Simulation summary

PBE+D3(BJ) predicts that TaNb3Se8 in P2/m (in the TaNb3S8 lattice) has a mean distance to the nearest neighbour of 2.561 Å and a mean distance from the Se site to its 3 nearest neighbours of 2.562 Å.
PBE+D3(BJ) predicts that CrI2 in P21 (-3% uniaxial strain along [100], other dimensions held) has a net moment of 0.00 μB per atom.
PBE+D3(BJ) predicts that Ti2CO2 in I-4m2 (+2.4% biaxial strain in the (110) plane) has a lattice constant a of 3.281 Å, a lattice constant c of 11.99 Å, a density of 3.599 g/cm³, a mean distance to the nearest neighbour of 1.883 Å, a shortest distance from Ti to its first shell of neighbours of 1.843 Å and a longest distance from Ti to its first shell of neighbours of 2.044 Å.
optB88-vdW gives Fe2Co2N in P4/mmm (at 10 gigapascals) a density of states within about 0.2 eV of the Fermi level of 1.014 states/eV per atom, a spin polarisation near the Fermi level of -19.55 % and a largest spin moment on one atom of 2.142 μB.
PBEsol predicts that MoReTe4 in P-6m2 has a density of states within about 0.2 eV of the Fermi level of 0.608 states/eV per atom, a spin polarisation near the Fermi level of 16.27 % and a largest spin moment on one atom of 0.344 μB.
PBE predicts that YGaAlN3 in Cm has an energy of formation of -1.09 eV per atom.
PBEsol gives Mg3ZnO4 in C2/m a volume of 9.4 Å³ per atom.
PET-OMAD-S+D3(BJ) (machine-learned potential) gives Sb2Se3 (antimony selenide) in Pnma ((100) biaxial strain, ε = +1%) a volume of 24.9 Å³ per atom. In the lab, unstrained Sb2Se3 (Pnma) shows a volume of 27.09 Å³/atom (diffraction).
PBE+D3(BJ) gives ZrSnAs2I2 in P2/m an energy of formation of -0.44 eV per atom.
PBE gives GaAlN2 in Cm (Cm configuration, 44% heteroatomic pairs) a volume of 11.2 Å³ per atom.
PBE predicts that KInSe2 in I-42d ((001) biaxial strain, ε = -2%) has a calculated band gap of 1.53 eV. Experimentally, KInSe2 (C2/c) has a band gap of 2.71 eV (film, UV/visible spectroscopy).
PBE gives HfSn3O8 in Pm a volume of 18.8 Å³ per atom.
SevenNet-0 (machine-learned potential) gives antifluorite lithium oxide (at 6 gigapascals) a volume of 7.8 Å³ per atom. Measurements on Li2O (Fm-3m) at ambient pressure find a volume of 8.22 Å³/atom (diffraction).
LAK predicts that GaB2N2Sb in P3m1 has a density of states within about 0.2 eV of the Fermi level of 0.130 states/eV per atom.
PBE predicts that MgGeN2 (magnesium germanium nitride) in P3m1 ((0001) biaxial strain, ε = +1%) has a volume of 12.5 Å³ per atom.
GLLB-SC gives In4AlP5 in Imm2 (at 2 gigapascals) a hole mass (harmonic mean over directions) of 0.245 m_e.
PBE gives AuCuO in Cmme a highest zone-centre vibration of the computed cell of 625.9 cm⁻¹.
HSEsol predicts that Ti2N2O in Cmc21 (uniaxial strain ε = -4.5% along [100]) has a calculated band gap of 3.07 eV.
PBE gives Sc2GaAlO6 in R3 (remark: without LO-TO splitting) a top optical phonon of 645 cm⁻¹.
PBEsol gives Sr2ZrRuO6 in I4/m (+1% biaxial strain in the (001) plane) a density of states within about 0.2 eV of the Fermi level of 0.261 states/eV per atom, a spin polarisation near the Fermi level of -93.67 %, a largest spin moment on one atom of 1.060 μB, an energy relative to the unstrained cell of 2.447 meV/atom and a mean in-plane stress, positive in tension of 3.236 GPa.
PBE predicts that Mg5Hg3S4Se4 in R3m ((0001) biaxial strain, ε = -3%) has a lattice constant a of 4.080 Å, a lattice constant c of 84.66 Å, a density of 4.764 g/cm³, a mean distance to the nearest neighbour of 2.527 Å, a shortest distance from Mg to its first shell of neighbours of 2.460 Å and a longest distance from Mg to its first shell of neighbours of 2.595 Å.
PBEsol gives SrNbSbS6 in P312 (+3% uniaxial strain along [0001]) (remark: doubtful) a density of states within about 0.2 eV of the Fermi level of 0.104 states/eV per atom.
PBE predicts that VSi5C6 in P-4m2 (at 2.5 gigapascals) has a volume of 10.6 Å³ per atom.
PBE+D3(BJ) predicts that SnGeSi6O16 in C2 ((010) biaxial strain, ε∥ = +2%, ε⊥ = 0) has a calculated band gap of 3.96 eV.